formula, space group, system, method, remark, calculated direct gap E_g^dir [eV], expt.
Ta3N5, Cmcm, -, HSEsol, -, 2.42, -
α-MoO3, Pnma, -, LAK, -, 3.54, "MoO3 (orthorhombic alpha-MoO3, Pnma): smallest direct gap 3.2 eV (nanostructure, diffuse reflectance spectroscopy)"
Na2Ga2GeS6, Fdd2, on the r2SCAN structure, evGW0, -, 4.78, band gap 3.1 eV
BaSn2S5, Pccn, -, r2SCAN+rVV10, -, 2.04, -
FeSi-type OsSi, -, -, revPBE+D3, -, 0.56, band gap 0.34 eV (direct)
CaC2, I4/mmm, -, DFT-PBEsol, -, 2.17, -
AgAsSe2, R-3m, -, HSE06+D3, -, 1.23, "AgAsSe2 (rocksalt (B1), Fm-3m): band gap 0.9 eV"
Ba2SmInTe5, Cmc2_1, on the r2SCAN+rVV10 structure, PBE0, 4f levels left out, 1.97, -
CsOH, Cmc2_1, -, BEEF-vdW, -, 3.12, -
CaV2O6, C2/m, on the r2SCAN structure, DD-r2SCANH, -, 5.74, -
trigonal Mg3Bi2, -, -, PBE0, -, 0.79, -
Dy2S3, Pnma, -, PBE0, 4f levels left out, 2.18, band gap 1.77 eV (orthorhombic)